{"compound": "rock-salt ZnO", "space_group": "Fm-3m", "method": "LDA", "mean atomic volume [Å³/atom]": 9.4, "experiment": "ZnO (P63mc): volume 11.80 Å³/atom (diffraction)"}
{"compound": "NaInGeS4", "space_group": "P63", "system": "under 2 GPa", "method": "LDA", "average electron effective mass [mₑ]": 0.17}
{"compound": "MgLi2", "space_group": "Fd-3m", "system": "+2% biaxial strain in the (001) plane", "method": "LDA", "lowest optical phonon frequency at Γ (imaginary shown as negative) [1/cm]": 49.82}
{"compound": "VNbS4", "space_group": "P21/c", "method": "PBEsol", "net magnetic moment μ [Bohr magnetons per atom]": 0.17}